Simulation summary

* HfZrTiN3 (P63mc, hexagonal): GGA-PBEsol formation energy -1.81 eV/atom
* NbRuCuAl (F-43m, cubic): GGA-PBEsol volume 14.2 Å³/atom
* BaCuAlSi2 (I-4m2, tetragonal), +1.6% uniaxial strain along [001], other dimensions held: HSE lowest optical phonon at the zone centre (negative if imaginary) -27.49 cm⁻¹
* CuPb2As3 (Cc), +1.5% biaxial strain in the (010) plane: GGA-PBEsol density of states within about 0.4 eV of the Fermi level 0.271 states/eV per atom, energy relative to the unstrained cell 3.505 meV/atom, mean in-plane stress, positive in tension 1.286 GPa
* PbGeTe4 (I422, tetragonal), -0.5% biaxial strain in the (001) plane: OFR2 density of states within about 0.2 eV of the Fermi level 0.178 states/eV per atom, energy relative to the unstrained cell 0.523 meV/atom, mean in-plane stress, positive in tension -0.466 GPa
* BiSeI (P63mc, hexagonal): rVV10 hole mass (harmonic mean over directions) 0.889 m_e, shear modulus (Hill average) 11.98 GPa, Young's modulus (Hill average) 30.97 GPa, elastic constant C11 49.99 GPa, elastic constant C12 21.17 GPa
* Ta3V3N4 (P4mm, tetragonal): PET-OMat-S (machine-learned potential) bulk modulus 292 GPa
* orthorhombic perovskite YInO3: r2SCAN+D3(BJ)-ATM lowest optical phonon at the zone centre (negative if imaginary) 42.13 cm⁻¹, mean electronic relative permittivity 4.216, long-wavelength refractive index (mean over directions) 2.053
* MnGe (P213, cubic), at 15 GPa: CHGNet 0.3.0 (machine-learned potential) (remark: without LO-TO splitting) highest zone-center phonon frequency 245 cm-1
* C2F6S (P21/m, monoclinic), at 1 GPa: HSE06+D3(BJ) (remark: without LO-TO splitting) highest zone-center phonon frequency 1884 cm-1
* ordered Mg0.2Cd0.4Zn0.4S (Imm2, orthorhombic), -1% biaxial strain in the (001) plane: GGA-PBEsol volume 21.8 Å³/atom
* Ru3Cu2Ag (P3m1, trigonal): HSE density of states within about 0.2 eV of the Fermi level 0.460 states/eV per atom, spin polarisation near the Fermi level -4.33 %, largest spin moment on one atom 1.255 μB
* Y3Ag2In (P4/mmm, tetragonal): PET-OMAD-S (machine-learned potential) volume 23.8 Å³/atom
* cinnabar HgTe, +2% biaxial strain in the (11-20) plane: DD-r2SCANH calculated smallest direct gap 1.744 eV; vs experiment: unstrained HgTe (zincblende, F-43m): band gap 0.0 eV (298 K, zero-gap, direct)
* A15 Nb3Pt (Pm-3n, cubic): LAK formation energy -0.49 eV/atom
* SC16 GaAs: Tersoff (force field) volume 20.5 Å³/atom; vs experiment: GaAs (F-43m): volume 22.59 Å³/atom (diffraction)
* rocksalt InP: SG4 (remark: without LO-TO splitting) highest zone-center phonon frequency 181 cm-1; vs experiment: InP (zinc blende, F-43m): highest zone-centre phonon 305 cm⁻¹ (single crystal, 300 K, Raman scattering)
* AgHg2GaSe4 (I-42m, tetragonal): GGA-PBEsol (remark: without LO-TO splitting) highest zone-center phonon frequency 229 cm-1
* Hf3Ir6Zn2Ga (Immm, orthorhombic): DFT-LDA calculated band gap 0.00 eV
* Al2LaCu (F-43m): MACE-MPA-0 (machine-learned potential) volume 19.7 Å³/atom
* SOBr2 (P21/m, monoclinic): rVV10 (remark: without LO-TO splitting) highest zone-center phonon frequency 1150 cm-1
* Ba4Ga4Al3Si (I-42m): PBEsol+D3(BJ) (remark: doubtful: it includes the strain energy of another functional's geometry) formation energy -0.37 eV/atom
* Li3RhO4 (Cmmm, orthorhombic): SevenNet-l3i5 (machine-learned potential) (remark: not the ground state) shear modulus (Hill average) 37.92 GPa, Young's modulus (Hill average) 100.6 GPa, Poisson's ratio (Hill average) 0.326, longitudinal speed of sound in a polycrystal 5.821 km/s, transverse speed of sound in a polycrystal 2.957 km/s, elastic Debye temperature 474.6 K
* chalcopyrite CuGaS2, -2% uniaxial strain along [110]: HISS+SOC (remark: without LO-TO splitting) highest zone-center phonon frequency 386 cm-1; vs experiment: unstrained CuGaS2 (chalcopyrite, I-42d): highest zone-centre phonon 372 cm⁻¹ (Raman spectroscopy)
* Sc4P3Se (Pm-3m, cubic): SevenNet-l3i5 (machine-learned potential) volume 19.2 Å³/atom
* TiFe4Au (F-43m, cubic): GGA-PBEsol (remark: doubtful) density of states within about 0.4 eV of the Fermi level 0.982 states/eV per atom, spin polarisation near the Fermi level -21.17 %, shear modulus (Hill average) 102.5 GPa, Young's modulus (Hill average) 262.0 GPa, elastic constant C11 298.5 GPa, elastic constant C12 146.2 GPa
* TaMo3Au2 (Amm2, orthorhombic): rSCAN density of states within about 0.4 eV of the Fermi level 0.664 states/eV per atom
* Ca2CdS3 (Immm): vdW-DF3-opt2 (remark: without LO-TO splitting) highest zone-center phonon frequency 418 cm-1
* LiO (P-6m2, hexagonal), at 8 GPa: TASK calculated band gap 2.78 eV; vs experiment: LiO (P63/mmc) at ambient pressure: optical gap 3.0 eV (powder, 295 K, UV/Vis diffuse reflectance)
* ordered Mg0.5Zn0.5O (Cmmm, orthorhombic), +1% biaxial strain in the (001) plane, other dimensions held: PBEsol+D3(BJ)+U calculated band gap 2.36 eV; vs experiment: Mg0.5Zn0.5O (alloy, P63mc): band gap 4.5 eV (film)
* WNb2C3 (Amm2, orthorhombic): HSE12s calculated band gap 0.00 eV
* NiAs-type ScTe, -2% biaxial strain in the (11-20) plane: HISS calculated band gap 0.00 eV